DFT results

formula  space group  case  theory  calculated lowest direct bandgap [eV]  experimental value
Ba2AuP  R3m  -  HSE06  1.285  -
LaPbSbO6  P312  -  vdW-DF-cx  1.972  -
RuAl2  Fddd, orthorhombic  ε_[010] = -0.75%, uniaxial  GW (G0W0 from HSE06)  1.709  -
Mg2Cd2S3Se  P3m1, trigonal  -  HISS  2.768  -
Sr2YScAg2Se6  Cm, monoclinic  -  AM05  0.632  -
LaSc2F3At6  Cm, monoclinic  -  rVV10  1.225  -
Al4CO4  Cmc2_1, orthorhombic  ε_[001] = +1.5%, uniaxial  DD-RSH-CAM  6.726  -
PbGeO4  Pnc2, orthorhombic  using the SnGeO4 cell parameters  LDA  0.824  -
SrGaAs  P3m1, trigonal  -  revTPSS  0.836  -
La2GeTiO6  R-3, rhombohedral  -  HSE06  2.367  -
FrAgCu2Se2  C2/m, monoclinic  +1% biaxial strain parallel to (010)  HSE06  2.687  -
Lu2O2S  P-3m1, trigonal  -  HISS+SOC  4.706  optical gap = 4.48 eV (at an unstated temperature, by diffuse reflectance, on a powder)
Zn3HgS2Se2  R3m, rhombohedral  -  MN15  3.100  -
wolframite-type MgWO4  P2/c  +1.12% shear strain between [100] and [010]  r2SCAN  3.884  unstrained MgWO4 (wolframite, P2/c): band gap = 4.06 eV (direct, optical absorption)
2H-ScCuO2  P6_3/mmc, hexagonal  +2.25% [0001]/[11-20] shear strain  sX-LDA  4.271  unstrained ScCuO2 (3-layer polytype, R-3m): optical gap = 3.88 eV (powder, UV-vis absorption spectra)
MgZn3O4  P-43m, cubic  -  PBEsol  1.246  Mg0.25Zn0.75O (alloy, wurtzite, P63mc): band gap = 3.8 eV (film, 300 K, optical absorption)